PBE predicts that NbP (I41md, tetragonal) (+3% uniaxial deformation along [001]) has an E_strain of 8.688 meV per atom and a longitudinal stress in uniaxial tension (+) or compression (−) of 5.628 GPa.
PBE predicts that Cu2InGaS4 (I-4) (-1.5% biaxial strain in the (001) plane, other dimensions held) has a directional harmonic mean hole mass ⟨1/m_h*⟩⁻¹ of 0.247 m₀, an E_strain of 4.734 meV per atom and an average in-plane stress (tensile positive) of -2.396 GPa.
PBE+U predicts that FeCo4O5 (P-1) has a volume per atom of 10.0 Å³/atom.
CHGNet 0.3.0 (machine-learned potential) gives CaCu5 (P6/mmm, hexagonal) a volume per atom of 15.1 Å³/atom.
PET-OMat-S (machine-learned potential) gives LaBi2 (Cmce, orthorhombic) (under biaxial strain of +2% in the (010) plane, other dimensions fixed) an E_strain of 8.997 meV per atom and an average in-plane stress (tensile positive) of 2.009 GPa.
PBE gives hcp Co (P63/mmc, hexagonal) (initial space group P-3m1) (remark: doubtful) a ⟨v_F⟩ of 3.358 10⁵ m/s.
PBEsol gives a sheet of InSbTe3 (+2% uniaxial strain along a shortest lattice vector, other dimensions held) (remark: doubtful) a conduction band minimum below the vacuum level of 4.49 eV.
B3LYP predicts that ordered Hf0.25Zr0.25Ti0.5O2 (C222, orthorhombic) (-1.5% biaxial strain parallel to (001)) has a computed smallest valence-to-conduction band gap at the same k-point of 3.989 eV.
PBEsol gives ordered AlP0.8As0.2 (I-4, tetragonal) an E_f of -0.54 eV atom⁻¹.
PBE+D3(BJ) gives mitrofanovite Pt3Te4 (+0.8% biaxial strain parallel to (0001)) a DOS near E_F (about ±0.2 eV) of 0.334 states/eV per atom, an E_strain of 1.626 meV per atom and an average in-plane stress (tensile positive) of 1.384 GPa.
PBE+D3(BJ) predicts that PdS2 (Pbca, orthorhombic) (+1% biaxial strain parallel to (001)) (remark: doubtful) has a DOS near E_F (about ±0.4 eV) of 0.249 states/eV per atom and an E_strain of 1.898 meV per atom.
MACE-MPA-0 (machine-learned potential) predicts that Li6FePb2 (P-62m, hexagonal) (remark: without LO-TO splitting) has a highest Γ-point phonon frequency of 309 cm-1.
LDA (VWN) predicts that rock-salt ZrN (Fm-3m) has a DOS near E_F (about ±0.2 eV) of 0.324 states/eV per atom and a ⟨v_F⟩ of 10.41 10⁵ m/s.
PBEsol gives nitratine (NaNO3) (R-3c, rhombohedral) (-0.75% biaxial strain parallel to (0001)) an E_strain of 0.417 meV per atom and an average in-plane stress (tensile positive) of -0.486 GPa.
PBEsol predicts that β-SiC has a directional harmonic mean hole mass ⟨1/m_h*⟩⁻¹ of 0.492 m₀, a modulus of rigidity (Hill average) of 187.1 GPa, a Young's modulus (Voigt–Reuss–Hill average) of 438.1 GPa, an elastic stiffness coefficient c11 of 390.0 GPa and an elastic stiffness coefficient c12 of 137.5 GPa. As measured, it has a hole mass of 0.45 m_e (3C), a shear modulus of 192 GPa (zinc blende (3C, beta), quoted earlier experiment), a Young's modulus of 440 GPa (polycrystal, CVD, over 99.99% dense), a C11 of 390 GPa (cubic) and a C12 of 142 GPa (cubic).
PBE gives ordered Mg0.25Zn0.75O (P3m1, trigonal) (-1% biaxial strain parallel to (0001)) a lowest zone-centre optic mode frequency (negative when imaginary) of 74.31 cm-1.
GW (G0W0@PBE) gives β-Mg3As2 (+2% biaxial strain parallel to (10-10)) a computed smallest valence-to-conduction band gap at the same k-point of 1.605 eV. Measurements on unstrained Mg3As2 (cubic, Ia-3) find a band gap of 2.6 eV.
PBE predicts that IrNiSi (F-43m, cubic) (at the lattice parameters of CoNiSi) has a computed bandgap energy of 0.00 eV.
PBE gives CdZnS2 (P3m1) a lowest zone-centre optic mode frequency (negative when imaginary) of 53.13 cm-1, a mean high-frequency relative permittivity of 6.034 and an isotropically averaged refractive index n(λ → ∞) of 2.456.
PBE+D3(BJ) predicts that an ultrathin sheet of Sb2OTe2 (both in-plane lattice constants changed by -0.75%) has a VBM depth below vacuum of 4.60 eV.
r2SCAN predicts that CaNaO2 (P4/mmm, tetragonal) has a DOS near E_F (about ±0.2 eV) of 1.608 states/eV per atom and a ⟨v_F⟩ of 0.992 10⁵ m/s.
r2SCAN gives ordered Ba0.5Sr0.5Hf0.5Zr0.5O3 (F-43m, cubic) (-1% biaxial strain parallel to (001)) an E_strain of 3.762 meV per atom and an average in-plane stress (tensile positive) of -4.118 GPa.
SevenNet-l3i5 (machine-learned potential) predicts that beta-CoAl has a bulk elastic modulus of 183 GPa. In experiments on CoAl (Pm-3m), the bulk modulus is 162 GPa (CsCl type).
PBE gives CuAuO2 (R-3m) a DOS near E_F (about ±0.2 eV) of 0.507 states/eV per atom and a ⟨v_F⟩ of 3.131 10⁵ m/s.